Y11ScPd2Ni2 [P1], middle pair by HSE (remark: doubtful: it includes the strain energy of another functional's geometry) → energy of the pair relative to the two isolated defects -0.099 eV
tetragonal K5PdO2Br [P4/mmm], neutral Br on the Pd site (BrPd), cell size N_atoms = 36 by r2SCAN+rVV10 → net spin magnetic moment per cell 1 Bohr magnetons, largest local spin magnetic moment μ_spin 0.008 Bohr magnetons
orthorhombic zinc diphosphide [Pna21] by LDA (remark: doubtful) → directionally averaged hole effective mass (harmonic mean) 0.389 m₀; vs measured: ZnP2 (P21/c): hole mass 4.27 m_e (along a, exciton reflectivity and transmission spectra)
tetragonal LaPdSb2 [P4/nmm], (100) facet, 6.7 Å thin film by HISS+SOC → WF 4.0 eV
cubic KRbCoF6 [F-43m] by r²SCAN → mean atomic volume 16 A^3/atom
zinc aluminate spinel [Fd-3m], Ru substituting for Zn (RuZn), 1 of 4 replaced by GGA-PBEsol → net spin magnetic moment per cell 4 Bohr magnetons, largest local spin magnetic moment μ_spin 2.515 Bohr magnetons
monoclinic K2VBr6 [C2/m], (001) facet, 11.8 Å thin film by r2SCAN+D3(BJ)-ATM → conduction band minimum below the vacuum level 5.5 eV
HfGa2-type TiAl2 by revTPSS → density of electronic states g(E) within roughly 0.4 eV on either side of the Fermi level 0.446 states/eV per atom
monoclinic HfW2TiSi4 [Pm] by GGA-PBEsol → density of electronic states g(E) within roughly 0.4 eV on either side of the Fermi level 0.452 states/eV per atom
triclinic RbICl [P-1], Ba substituting for Rb (BaRb), 1 of 10 replaced by TPSSh → computed largest gap near E_F 1.274 eV, computed energy gap between occupied and unoccupied states 1.274 eV, net spin magnetic moment per cell 1 Bohr magnetons, largest local spin magnetic moment μ_spin 0.357 Bohr magnetons
orthorhombic Hf4Bi3Sb5 [Fmm2] by OFR2 → ΔE_f -0.3 eV/atom
purple plague (AuAl2), Ni substituting for Au (NiAu), 1 of 8 replaced by PET-OMat-S (machine-learned potential) → substitution energy -0.2 eV